SrPtSn2Si (I4mm) | PET-OMat-S (machine-learned potential) | compression modulus: 68 GPa
tetragonal WPd2Ag (P4/mmm) | DFT-PBEsol | compression modulus: 198 GPa
rhombohedral Zn7SeTe6 (R3m) | DFT-PBEsol | compression modulus: 52 GPa
rhombohedral Cd2Zn3SSe4 (R3m) | PET-OMat-S (machine-learned potential) | compression modulus: 52 GPa
cubic Cs2MgSnCl6 (Fm-3m) | DFT-PBEsol | compression modulus: 31 GPa
monoclinic LuVS4 (C2/c) | DFT-PBEsol | compression modulus: 84 GPa
V3Cu2 (I4/mmm) | DFT-PBEsol | compression modulus: 191 GPa
orthorhombic niobium monoboride (Pnma) | DFT-r2SCAN | compression modulus: 273 GPa
rhombohedral Ti2GaN (R3m) | MACE-MPA-0 (machine-learned potential) | compression modulus: 148 GPa [measured: Ti2GaN (hexagonal, P63/mmc): bulk modulus 189 GPa (fit to compression data up to about 50 GPa)]
hexagonal YAgZn (P-6m2) | PET-OMAD-S (machine-learned potential) | compression modulus: 70 GPa
tetragonal carbon dioxide (P4_32_12) | DFT-PBEsol | compression modulus: 132 GPa [measured: CO2 (I, Pa-3): bulk modulus 6 GPa (high-pressure phase, zero-pressure value)]
tetragonal TiPd2Cu (I4/mmm) | PET-OMat-S (machine-learned potential) | compression modulus: 158 GPa
ScCo3B (Pm-3m) | BEEF-vdW | compression modulus: 180 GPa
trigonal Ir7Rh2 (P-31m) | DFT-HSE06 | compression modulus: 376 GPa
LiCd2AlSe4 (I-42m) | N12 | compression modulus: 43 GPa
cubic MgIrCuAl (F-43m) | MACE-MPA-0 (machine-learned potential) | compression modulus: 135 GPa
tetragonal BaMgAsCl (P4/nmm) | DFT-HSE06 | compression modulus: 36 GPa
monoclinic NaCu2Ag3Cl6 (C2) | GFN1-xTB (tight binding) | compression modulus: 37 GPa
stannite-type Cu2HgSiTe4 | DFT-r2SCAN | compression modulus: 50 GPa
monoclinic Zr2TiS3H3Br3 (Cm) | PET-OMat-S+D3(BJ) (machine-learned potential) | compression modulus: 50 GPa
tetragonal HfNbRh6 (P4/mmm) | PET-OMat-S (machine-learned potential) | compression modulus: 229 GPa
ZrO2 (P42/nmc) | DFT-PBEsol | compression modulus: 191 GPa [measured: ZrO2 (phase not stated): bulk modulus 212 GPa]
rhombohedral CdHgZn2Se4 (R3m) | DFT-PBEsol | compression modulus: 56 GPa
tetragonal In5PAs4 (I-4m2) | DFT (LDA) | compression modulus: 61 GPa
monoclinic IrSiTe (P2_1/c) | DFT-PBEsol | compression modulus: 149 GPa
D03 Mg3La | DFT-r2SCAN | compression modulus: 39 GPa
hexagonal Rh3Al5 (P-6m2) | DFT-PBEsol | compression modulus: 135 GPa
rhombohedral lanthanum sesquioxide (R-3) | DFT-PBEsol | compression modulus: 93 GPa [measured: La2O3 (P-3m1): bulk modulus 113 GPa (powder, high-pressure equation of state)]
orthorhombic Rb2NaKH4 (Cmmm) | revPBE0 | compression modulus: 11 GPa
tetragonal GaTiO (P4/nmm) | rVV10 | compression modulus: 91 GPa
tetragonal indium orthophosphate (I4_1/amd) | DFT-PBEsol | compression modulus: 150 GPa [measured: InPO4 (Cmcm): bulk modulus 97 GPa (powder, synchrotron XRD in a diamond anvil cell)]
MgHg2TeSSe (P21) | DFT-r2SCAN | compression modulus: 48 GPa